Computed values

Compound; Symmetry; System; experiment; Theory; Remark; Result
Co7Cu; Fm-3m, cubic; -; -; DFT (LDA); -; net magnetic moment μ 1.34 μB/atom
Al2RuGa3; R-3m, rhombohedral; -; -; DFT-PBEsol; -; mean atomic volume 15.4 Å3/atom
Pt2CuAs; Fm-3m; -; -; DFT-r2SCAN; -; mean atomic volume 14.7 Å3/atom
Ta4Al2CN; P-3m1, trigonal; -; -; DFT-HSE06; doubtful: the k-mesh, or the interpolation on it, may be too coarse; average DOS within approximately ±0.2 eV of the Fermi level 0.222 states/eV per atom
Ta2CuAs4; P-4m2; -; -; DFT-PBEsol; -; bulk modulus 132 GPa
K2TlAsI6; R3, rhombohedral; -; -; DFT-PBEsol; without LO-TO splitting; highest-frequency Γ mode without LO–TO splitting 138 cm^-1
H2HgNCl; Pmma, orthorhombic; -0.5% uniaxial strain along [010]; -; evGW@r2SCAN; -; calculated energy gap 5.47 eV
ZrTe2; R-3m; -; -; optB88-vdW; without LO-TO splitting; highest-frequency Γ mode without LO–TO splitting 203 cm^-1
AgCuZnGeTe4; I-4, tetragonal; +1.5% biaxial strain in the (001) plane; -; r2SCAN+SOC; -; calculated energy gap 0.00 eV
thortveitite-type lutetium pyrosilicate; -; at 16 GPa; Lu2Si2O7 (C2/m) at ambient pressure: optical gap = 7.15 eV (10 K, exciton peak in synchrotron VUV luminescence excitation); DFT-PBEsol; -; calculated direct gap Eg,dir 4.641 eV
ordered SrLiSi0.5Ge0.5; P4mm, tetragonal; -; -; DFT (LDA); without LO-TO splitting; highest-frequency Γ mode without LO–TO splitting 396 cm^-1
MgZr3; Cmcm, orthorhombic; -; -; PET-MAD-S 1.6 (machine-learned potential); -; lowest Γ-point phonon frequency excluding acoustic modes (imaginary reported as negative) 72.53 cm^-1
Ba2CaTaO6; C2/m; -; -; MACE-MPA-0 (machine-learned potential); -; mean atomic volume 15.9 Å3/atom
Zn3Ag; P-6m2, hexagonal; on the lattice of Au3Ag; -; DFT-r2SCAN; -; "average nearest-neighbour interatomic distance 2.884 Å; Zn-site bond length averaged over the 12 nearest neighbours 2.915 Å"
Cr3WSb8; P422; -1.2% biaxial strain in the (110) plane; -; DFT-r2SCAN; -; "average DOS within approximately ±0.4 eV of the Fermi level 0.507 states/eV per atom; spin polarization P close to the Fermi level 23.89 %; highest spin moment of any atom 3.818 μ_B; ΔE vs. the undeformed cell 2.868 meV/atom; direction-averaged in-plane stress σip (positive for tension) -1.848 GPa"
PtPdAgGa; P4mm; -; -; PET-OMat-S (machine-learned potential); without LO-TO splitting; highest-frequency Γ mode without LO–TO splitting 215 cm^-1
Ce2Ru2Zn; Immm; -; -; DFT-r2SCAN; -; average DOS within approximately ±0.2 eV of the Fermi level 1.195 states/eV per atom
Ti4TaCu3; P4/mmm; -; -; DFT-PBEsol; without LO-TO splitting; highest-frequency Γ mode without LO–TO splitting 236 cm^-1
W2IrRh; Cmmm, orthorhombic; -; -; WC; -; "average DOS within approximately ±0.2 eV of the Fermi level 0.493 states/eV per atom; average Fermi velocity 6.649 10⁵ m/s"
Mn4HgSeTe4; I-4, tetragonal; -; -; MACE-MPA-0 (machine-learned potential); not the ground state; formation energy per atom -0.22 eV atom⁻¹
SrZnO2; R-3m; -; -; PET-OMat-S (machine-learned potential); doubtful: the cell is unstable against strain in DFT; "C11 131.8 GPa; C12 129.9 GPa; C13 63.75 GPa; C33 196.7 GPa; C44 29.34 GPa"
Ca2ZnO3; Immm, orthorhombic; -; -; SevenNet-l3i5 (machine-learned potential); -; formation energy per atom -2.32 eV atom⁻¹
VAl; Pmma, orthorhombic; -; -; DFT-r2SCAN; -; "mass density 4.585 g cm⁻³; average nearest-neighbour interatomic distance 2.600 Å; a 4.393 Å; b lattice parameter 2.667 Å; c-axis length 4.816 Å; shortest V–X distance (X any atom) 2.557 Å"
AuS2Br; C222_1, orthorhombic; -; -; rev-vdW-DF2; without LO-TO splitting; highest-frequency Γ mode without LO–TO splitting 604 cm^-1